Simulation summary

Ag₃HgI₃ in C2/m was studied in r²SCAN+rVV10, where its ΔE_f equals -0.16 eV per atom. NiRu3Al4 in Pmmm was studied in r²SCAN, where its ρ equals 7.55 g cm⁻³, its energy above the lowest-energy combination of other phases equals 6 meV per atom, its E_coh equals 5.50 eV per atom and its total density of states (TDOS) at E_F equals 0.49 per eV per atom. Within r²SCAN, a SrCu₂GeS₄(011̄2) slab in P3₂21 is found to have an E_surf of 0.57 J/m^2. A15 Zr₃Au was studied in r²SCAN, where its volume equals 20.9 Å^3/atom. Measurements on it find a volume of 20.64 Å³/atom (diffraction).